DFT results

With PET-OMat-S+D3(BJ) (machine-learned potential), we obtain for rock-salt CaO (space group Fm-3m) (+2% biaxial strain in the (110) plane, other dimensions held) (remark: without LO-TO splitting) a highest phonon wavenumber at q = 0 (without LO–TO splitting) of 259 cm-1. In the lab, unstrained CaO (Fm-3m) shows a highest zone-centre phonon of 295 cm⁻¹ (infrared dielectric response).
With hybrid DFT (HSE06), we obtain for B2 iron monosilicide (-1% biaxial strain in the (110) plane) a strain energy of 3.151 meV atom⁻¹ and an avg. in-plane stress (+ = tension) of -5.259 GPa.
Calculations on ScRhS (space group F-43m) with MACE-MPA-0 (machine-learned potential) (remark: without LO-TO splitting) yield a highest phonon wavenumber at q = 0 (without LO–TO splitting) of 175 cm-1.
Calculations on beta-Ga2O3 (space group C2/m) with DFT (r2SCAN) yield a softest optical mode frequency at q = 0 (negative if unstable) of 111.3 cm-1, a Tr(κ_L)/3 at room temperature of 17.57 W/(m·K) and an average κ_L at room temperature (isotopically pure) of 17.74 W/(m·K). Measurements on it find a thermal conductivity of 21 W/(m K) (β).
Calculations on TiReSSe₃ (space group P3m1) with DFT (LDA) (remark: doubtful: it includes the strain energy of another functional's geometry) yield a ΔH_f of -0.7 eV/atom.
Calculations on Y₂Mn₂CoCuGe₄ (space group C222) with r2SCAN+rVV10 yield a net magnetization of 0.8 Bohr magnetons per atom.
Calculations on Cu₃SeS (space group R3) with DFT (r2SCAN) yield a volume of 16 Å³/atom.
With DFT (LDA), we obtain for ScPdPtSn (space group F-43m) (remark: doubtful: it includes the strain energy of another functional's geometry) a ΔH_f of -0.9 eV/atom.
With hybrid DFT (HSE06), we obtain for TiRh₅ (space group Cmmm) (at 10 GPa) a volume of 13 Å³/atom.
Calculations on MgLu₂Al₇ (space group P4̄m2) with PET-OMat-S (machine-learned potential) (remark: without LO-TO splitting) yield a highest phonon wavenumber at q = 0 (without LO–TO splitting) of 416 cm-1.
Calculations on InBr₂I (space group P1̄) (at 2 GPa) with r2SCAN+D3(BJ) yield a lattice parameter along the a axis of 7.077 Å, a cell length b of 6.745 Å, a c lattice constant of 7.407 Å, a volumetric mass density of 5.151 g/cm3, an average nearest-neighbor distance ⟨d_NN⟩ of 2.563 Å and an In-site bond length averaged over the 2 nearest neighbours of 2.521 Å.
With PBEsol+D3(BJ), we obtain for Na₄SrAs₂ (space group R3̄m) (remark: doubtful: it includes the strain energy of another functional's geometry) a ΔH_f of -0.6 eV/atom.